First-principles data

Experiment gives Sr2GaSbO6 (I4/m) a band gap of 3.52 eV (powder, 295 K, diffuse reflectance).
Q: What does HSE06@PBE give for Sr2GaSbO6 (P4/mcc)?
A: The computed bandgap is 2.76 eV.

Task: estimate the LAK result for trigonal InGaNSb (#156) (-2% biaxial strain in the (0001) plane).
Answer: D(E) averaged from about 0.2 eV below to about 0.2 eV above EF 0.197 states/eV per atom